{"compound": "HgBeS2", "space_group": "I-42d", "method": "DFT (r2SCAN)", "lattice thermal conductivity in its best direction at 300 K by the Boltzmann equation in r2SCAN [W/(m K)]": 2.13, "rise in the lattice thermal conductivity in r2SCAN at 300 K with one isotope of each element [%]": 0.5}
{"compound": "face-centered cubic Pd(331) slab", "method": "DFT (r2SCAN)", "surface energy [J/m2]": 1.76, "measured": "Pd (fcc, Fm-3m): mean surface energy 2.1 J/m²"}
{"compound": "GeHTa(11-22) slab", "space_group": "P-6m2, #187", "method": "DFT (r2SCAN)", "surface energy [J/m2]": 1.83}
{"compound": "CFe6Zn2", "space_group": "P4/mmm, #123", "method": "DFT (r2SCAN)", "net moment [μB/atom]": 1.64}
{"compound": "Ca2O8Pb3", "space_group": "C2/m, #12", "method": "a photodiode's simulation (drift-diffusion, with HSE06's gap and AMSET on r2SCAN's bands)", "photodiode bandwidth [GHz]": 5.45, "bandwidth-efficiency product [GHz]": 5.45, "saturation current density [A/cm²]": 385.0, "quantum efficiency at 355 nm [%]": 100}
{"compound": "Dy3Se2", "space_group": "R-3m, #166", "method": "r2SCAN+rVV10, for the best-conducting or the mean polarisation", "remark": "above a zero of ε1 at 0.74 eV that is too damped to count", "energy of the lowest plasmon for the best-conducting or the mean polarisation [eV]": 13.68}
{"compound": "Cd2HgTe3", "space_group": "Cc, #9", "method": "B3LYP", "net moment [μB/atom]": 0.00}
{"compound": "K2MoO4", "space_group": "C2/m, #12", "method": "r2SCAN+rVV10", "volume [Å³/atom]": 17.6, "measured": "volume 18.21 Å³/atom (diffraction)"}
{"compound": "Ge2O6Sn", "space_group": "C2/c, #15", "system": "temperature: 300", "method": "hybrid DFT (HSE06)", "lattice thermal conductivity in its best direction at 300 K by the Boltzmann equation in HSE06 [W/(m K)]": 5.02, "mean lattice thermal conductivity with one isotope of each element at 300 K by the Boltzmann equation in HSE06 [W/(m K)]": 3.71, "share of the heat-carrying phonons' scattering that is by four-phonon collisions at 300 K by the Boltzmann equation in HSE06 [%]": 34.9, "free path beyond which half of the heat is carried at 300 K by the Boltzmann equation in HSE06 [nm]": 17.9, "lattice thermal conductivity along a at 300 K by the Boltzmann equation in HSE06 [W/(m K)]": 2.92, "lattice thermal conductivity along b at 300 K by the Boltzmann equation in HSE06 [W/(m K)]": 3.39}
{"compound": "CaO4Sc2", "space_group": "Fd-3m, #227", "method": "hybrid DFT (HSE06)", "lattice thermal conductivity along a at 300 K by the Boltzmann equation in HSE06 [W/(m K)]": 14.18, "lattice thermal conductivity along b at 300 K by the Boltzmann equation in HSE06 [W/(m K)]": 14.18, "lattice thermal conductivity along c at 300 K by the Boltzmann equation in HSE06 [W/(m K)]": 14.18, "free path beyond which half of the heat is carried at 300 K by the Boltzmann equation in HSE06 [nm]": 65.4, "mean lattice thermal conductivity with one isotope of each element at 300 K by the Boltzmann equation in HSE06 [W/(m K)]": 14.28, "share of the heat-carrying phonons' scattering that is by four-phonon collisions at 300 K by the Boltzmann equation in HSE06 [%]": 3.1}
{"compound": "Al2ErO6Y", "space_group": "Pmc21, #26", "method": "DD-r2SCANH", "remark": "4f levels left out", "excess of the least direct gap over the band gap by DD-r2SCANH [eV]": 0.06}
{"compound": "Se7TeZn8", "space_group": "F-43m, #216", "method": "perturbation theory (r2SCAN)", "electronic permittivity, as AMSET was given it": 6.6}
{"compound": "GeS3Si", "space_group": "C2/m, #12", "method": "r2SCAN+rVV10", "volume [Å³/atom]": 21.9}
{"compound": "B4BaO7", "space_group": "Pmn21, #31", "method": "hybrid DFT (HSE06)", "volume [Å³/atom]": 8.8}
{"compound": "Hf5O2", "space_group": "C2/c, #15", "method": "DFT (r2SCAN)", "density [g/cm³]": 13.49, "energy above competing phases [meV/atom]": 16, "cohesive energy [eV/atom]": 7.07, "states at Fermi level [per eV per atom]": 0.26}
{"compound": "spinel Co2MgO4", "method": "DFT (LDA)", "reflectance at 58.4 nm by TDDFT [%]": 11.9, "reflectance at 30.4 nm by TDDFT [%]": 1.42, "depth of absorption at 58.4 nm by TDDFT [nm]": 7.0, "depth of absorption at 30.4 nm by TDDFT [nm]": 13.2}
{"compound": "Cr2FeS4", "space_group": "C2/m, #12", "method": "DFT (r2SCAN)", "remark": "the magnetic order is undecided", "largest atomic moment [μB]": 3.35, "magnetisation [T]": 0.20, "lead of parallel spins over the best other order [meV per magnetic atom]": -66, "measured": "Cr2FeS4 (Fd-3m): ordered moment 4.2 μB (powder, for Fe, neutron diffraction); Cr2FeS4 (spinel, Fd-3m): saturation moment per atom 0.214 μB"}
{"compound": "ZnAlPS", "space_group": "R3m", "method": "DFT (r2SCAN)", "lattice thermal conductivity in its best direction at 300 K by the Boltzmann equation in r2SCAN [W/(m K)]": 22.66}
{"compound": "K3NaO8W2", "space_group": "C2/c, #15", "method": "hybrid DFT (HSE06)", "net moment [μB/atom]": 0.00}
{"compound": "C15 Fe2Hf", "space_group": "Fd-3m, #227", "method": "DFT-PBEsol", "phonon-limited resistivity at 300 K along the best direction [μΩ cm]": 19.90, "mean spin polarisation of a current that phonons alone scatter [%]": 11, "size of the mean spin polarisation of a current that phonons alone scatter [%]": 11, "largest spin polarisation along any direction of a current that phonons alone scatter [%]": 11}
{"compound": "Ag4Ba4Si2Te9", "space_group": "Pbam, #55", "method": "r2SCAN+rVV10", "bulk modulus [GPa]": 39}
{"compound": "MgPRh", "space_group": "P21/c, #14", "method": "r2SCAN+rVV10", "shear modulus [GPa]": 57, "Young's modulus [GPa]": 148}
{"compound": "Sc2Ni3P4", "space_group": "P-4m2", "system": "(104) surface, no spin", "method": "DFT (r2SCAN)", "surface energy [J/m2]": 1.29}
{"compound": "chalcopyrite As2SiZn", "space_group": "I-42d, #122", "method": "DFT (r2SCAN)", "electronic permittivity by r2SCAN": 10.98, "measured": "electronic permittivity 10.475 (along c)"}
{"compound": "AlGaN2", "space_group": "Pna21, #33", "system": "temperature: 600, bands: hse06, carriers: holes, doping: 19", "method": "AMSET without the carriers' screening of phonons (r2SCAN's bands fitted to HSE06's, with spin-orbit coupling)", "Seebeck coefficient with 10¹⁹ holes per cm³ at 600 K by AMSET [μV/K]": 483, "peak power factor with holes at 600 K by AMSET [μW/(cm K²)]": 11.0, "peak power factor with holes at 600 K by AMSET along the best axis [μW/(cm K²)]": 11.5, "ratio of the best axis's peak power factor with holes at 600 K by AMSET to the worst axis's at that doping": 1.1, "peak figure of merit with holes at 600 K for an assumed lattice": 0.47}
{"compound": "NiO6V2", "space_group": "C2/m, #12", "method": "r2SCAN+U", "computed band gap [eV]": 2.63}
{"compound": "HgS3Zn2", "space_group": "Fdd2, #43", "method": "hybrid DFT (HSE06)", "computed band gap [eV]": 2.15}
{"compound": "CrFeO6Y2(21-1) slab", "space_group": "P21/c, #14", "method": "r2SCAN+U", "ionization energy [eV]": 5.67}
{"compound": "Na4FeO3", "space_group": "Cc", "method": "r2SCAN+U", "net moment [μB/atom]": 0.00}
{"compound": "Pb2B2O5", "space_group": "P1", "method": "r2SCAN+rVV10", "volume [Å³/atom]": 13.2}
{"compound": "defect chalcopyrite CdIn2Te4", "space_group": "I-4, #82", "method": "an optimally tuned hybrid (PBE-based)", "tuned share of exact exchange at short range [%]": 30.4, "spread of the Wannier function that it's tuned on [Å²]": 3.54}
{"compound": "L21 GeMnNi2", "method": "r2SCAN+DMFT at 600 K with a fixed double counting, paramagnetic, with an assumed rate for phonons", "resistivity at 600 K by DMFT [μΩ cm]": 89, "paramagnet's Seebeck coefficient at 600 K by DMFT [μV/K]": 16}